DFT results

Crystal	Symmetry	Case	observed	Functional	Remark	Result
Al4GaP5	Cmc21, orthorhombic	-	-	HSE06 with spin-orbit coupling	-	computed Eg 2.51 eV
Ge-III	-	interstitial H atom (H_i)	-	the study of a defect (r²SCAN, against HSE06's band edges)	-	E_form (mid-gap Fermi level, growth conditions favoring the defect) 1.46 eV
Sc9Sb3N8	P-3m1	-	-	r2SCAN meta-GGA	-	mean atomic volume 14.5 Å3/atom
Al3CsSb2Te2	C2/c, monoclinic	-	-	HSE06 hybrid DFT	-	computed Eg 1.95 eV
VCo3	Pm-3m	-	VCo3 (P6/mmm): volume = 11.21 Å³/atom (diffraction)	r2SCAN meta-GGA	-	mean atomic volume 10.8 Å3/atom
Al3DyC3	Pbca, orthorhombic	-	-	HSE06 hybrid DFT	4f levels left out	computed smallest direct gap 0.52 eV; computed band-gap energy (incl. SOC) 0.51 eV
CoLi5N3	C2/m, monoclinic	-	-	r2SCAN meta-GGA	-	net magnetic moment μ 0.00 μB/atom
Hg4Sc11B20	P-3m1, trigonal	-	-	r2SCAN meta-GGA	-	mean atomic volume 11.9 Å3/atom
Ba2P	Fm-3m	-	-	r²SCAN+rVV10	-	mean atomic volume 37.2 Å3/atom
RbAg2TaTe4	I-42m	-	-	r²SCAN+rVV10	-	formation enthalpy -0.34 eV per atom
Be3TeSe2	Cc	-	-	a search for surface states (r²SCAN+rVV10)	may differ on a face or cut of like energy	computed extension of empty surface states into the gap from the conduction band edge 0.31 eV; computed in-gap extent of occupied surface states above the bulk VBM 0.00 eV; computed energy range of the band gap covered by surface states 0.31 eV
W3Te2S4	C2/c, monoclinic	-	-	HSE06 hybrid DFT	-	computed smallest direct gap 1.62 eV; computed band-gap energy (incl. SOC) 1.33 eV
H4Si3O4	P21, monoclinic	-	-	r²SCAN+rVV10	-	mean atomic volume 12.0 Å3/atom
Sn3InCd3Ag8GdTe12S4	Pm, monoclinic	-	-	r²SCAN+rVV10	-	ρ_calc 5.81 g/cm3; E_compound − E_competing phases 112 meV per atom; cohesive energy 3.13 eV per atom
LaBaSiO3N (101) surface	Pnma, orthorhombic	-	-	r2SCAN meta-GGA	-	surface energy γ 0.91 J/m2
GaPtLa	Pnma, orthorhombic	-	-	r²SCAN+rVV10	-	mean atomic volume 21.3 Å3/atom